First-principles data

Sr4AuAg3 (space group Pmm2), lattice parameters set to Sr4AuZn3 values / HSE12 / theoretical band gap: 0.0 eV
LaAgSeSO8 (space group P3m1) / PBEsol / enthalpy of formation: -1.5 eV/atom
2H beta-CuCNS, under +3.38% shear between [0001] and [11-20] / r2SCAN / average electron effective mass: 0.76 m_0
RnF3 (space group P2_1/c) / HISS+SOC / theoretical band gap: 3.6 eV
GaAlBP3 (space group Imm2) / r2SCAN / enthalpy of formation: -0.4 eV/atom
Co2PtNi (space group Pmma) / PBEsol / volume: 12 Å³/atom
Pd2NiPtGe2 (space group P-4m2) / PBEsol / volume: 14 Å³/atom
PdNi5 (space group P-62m) / PBEsol / volume: 11 Å³/atom
BaSrGe2Se4 (space group P2/m) / r2SCAN / volume: 28 Å³/atom
Ba2Ti2SnO8 (space group C2/m) / r2SCAN (remark: doubtful) / average electron effective mass: 2.63 m_0
fcc argon, under 4.5 GPa pressure / r2SCAN (remark: doubtful) / directional harmonic mean hole mass ⟨1/m_h*⟩⁻¹: 1.635 m_0
Hf3ScP4 (space group P3m1) / r2SCAN / theoretical band gap: 0.0 eV
YSc2Si4 (space group Immm) / LDA (remark: doubtful: it includes the strain energy of another functional's geometry) / enthalpy of formation: -0.9 eV/atom
quicklime (space group P6_3/mmc) / PET-MAD-S 1.6 (machine-learned potential) / volume: 14 Å³/atom; vs experimental value: CaO (Fm-3m): volume = 13.97 Å³/atom (293 K, diffraction)
Li2NbVS4 (space group P-6m2) / r2SCAN / volume: 15 Å³/atom
CoNi5In2 (space group I4/mmm) / SevenNet-l3i5 (machine-learned potential) / Hill-averaged shear modulus G_H: 54.50 GPa / Hill-averaged Young's modulus: 146.5 GPa / single-crystal elastic constant C11: 243.6 GPa / single-crystal elastic constant C12: 90.92 GPa / single-crystal elastic constant C13: 134.2 GPa / single-crystal elastic constant C33: 201.6 GPa